- triclinic In$_{5}$SnAs$_{3}$Te (P1): r2SCAN meta-GGA formation enthalpy -0.31 eV per atom
- orthorhombic Fe$_{2}$PdAl$_{2}$B$_{2}$ (Cmmm), neutral V$_{\mathrm{B}}$, 35-atom cell: HISS (remark: doubtful) cell spin magnetic moment 18.97 Bohr magnetons
- hexagonal VSe$_{2}$ (P6$_{3}$/mmc), atomically thin sheet, 2 layers: r²SCAN+D3(BJ) mean nearest-neighbour (NN) spacing 2.489 angstrom, thickness between the outermost atoms 9.360 angstrom, mean interlayer distance 6.235 angstrom
- trigonal Ca$_{2}$PdAu$_{3}$In$_{2}$ (P3m1), Ba$_{\mathrm{Ca}}$ (14-fold site), 1 in 8: HSE06 hybrid DFT substitutional energy 0.70 eV
- monoclinic Zr$_{3}$TaSe$_{8}$ (C2/m), atomically thin sheet, 1 layer: TM (remark: doubtful: it includes the strain energy of another functional's geometry) formation enthalpy -1.19 eV per atom
- monoclinic In$_{2}$O$_{3}$ (C2/m): PBEsol+D3 (remark: doubtful: it includes the strain energy of another functional's geometry) formation enthalpy -1.62 eV per atom; vs expt.: In2O3 (Ia-3): formation enthalpy = -925.8 kJ/mol, or -1.919 eV/atom (298 K, Kubaschewski thermochemical tables)
- cubic ordered AgTa$_{0.25}$Nb$_{0.75}$O$_{3}$ (Im$\bar{3}$m): GGA-PBEsol V/N 12.3 Å^3/atom
- Y3Rh2Au3 (P-62m): r2SCAN meta-GGA unit cell dimension a 7.185 angstrom, length of lattice vector c 3.709 angstrom, volumetric mass density 10.65 g/cm^3, mean nearest-neighbour (NN) spacing 2.845 angstrom, mean separation ⟨d⟩ between gold and its 10 closest neighbors 3.036 angstrom
- orthorhombic AuSn$_{4}$Sb$_{3}$ (Pmn2$_{1}$): GGA-PBEsol (remark: without LO-TO splitting) top zone-centre optical mode 175 cm^-1
- Ta3V2C5, (100) film, about 9 Å thick ({211} on the underlying cubic axes), with Hf for the outermost Ta: r2SCAN meta-GGA electron work function 3.63 eV
- monoclinic Rh$_{2}$Cu$_{5}$ (C2/c): PET-OMat-S (machine-learned potential) V/N 12.6 Å^3/atom
- (100)-oriented orthorhombic SrIn$_{2}$Bi surface (Pmmn), 7.3 Å film: vdW-DF2 (remark: doubtful) electronic density of states near the Fermi level (within about 0.2 eV) 0.256 states/eV per atom
- cubic NbFe$_{2}$In (Fm$\bar{3}$m): PBEsol+DMFT calculated band gap 0.00 eV
- (11$\bar{2}$0)-oriented trigonal Ni$_{2}$AuInSb surface (P3m1), 4.2 Å film: HSE06 hybrid DFT calculated band gap 0.00 eV
- RhNi5In3Sn3 (Pmm2), neutral In vacancy (next to 3 In and 6 Ni), 24-atom cell: r²SCAN+rVV10 electronic density of states near the Fermi level (within about 0.4 eV) 0.509 states/eV per atom
- tetragonal Sc$_{2}$IrPt (P4/mmm): DFT-LDA calculated band gap 0.00 eV
- monoclinic Pd$_{2}$AsTe (P2$_{1}$/c): r²SCAN+D3(BJ) electronic density of states near the Fermi level (within about 0.4 eV) 0.451 states/eV per atom
- tetragonal LaCr$_{2}$Si$_{2}$C (P4/mmm), neutral V$_{\mathrm{La}}$, 24-atom cell: r2SCAN meta-GGA largest displacement of a host atom 0.114 angstrom
- (110)-oriented cubic Pd$_{2}$ZnIn surface (Fm$\bar{3}$m), 4.4 Å film: GGA-PBEsol electron work function 4.50 eV
- Fe2Pd6Au (Fmmm): r²SCAN+rVV10 electronic density of states near the Fermi level (within about 0.4 eV) 0.642 states/eV per atom, spin polarization near E$_{F}$ -53.02 %, largest local spin magnetic moment μ$_{spin}$ 3.487 Bohr magnetons
- (100)-oriented tetragonal U$_{2}$Co$_{2}$Al surface (P4/mbm), 7.0 Å film: GAM (remark: doubtful: it includes the strain energy of another functional's geometry) surface formation energy 1.93 J/m²
- Bi4Si3O12 (I-43d), Ti substituting for Bi, 1 in 8: rSCAN calculated energy gap between occupied and unoccupied states 1.038 eV
- (11$\bar{2}$0)-oriented rhombohedral CoNi$_{3}$Cu$_{4}$ surface (R3m), 6.2 Å film: r2SCAN meta-GGA mean nearest-neighbour (NN) spacing 2.398 angstrom, film thickness (nucleus to nucleus) 4.934 angstrom, minimum atomic pair distance r$_{min}$ 2.333 angstrom
- tetragonal MgAu$_{5}$As (P4/mmm): r2SCAN meta-GGA unit cell dimension a 4.136 angstrom, length of lattice vector c 7.602 angstrom